PbMgP$_{2}$ [I$\bar{4}$2d], +2.4% uniaxial strain along [001], other dimensions held; r2SCANh; calculated smallest direct gap 1.112 eV; median energy of the optical transitions 3.644 eV
montroydite (HgO) [Pnma], -2.4% uniaxial strain along [010]; r2SCAN+D4; calculated band gap 1.27 eV [expt.: unstrained HgO (Pnma): band gap 1.9 eV (powder)]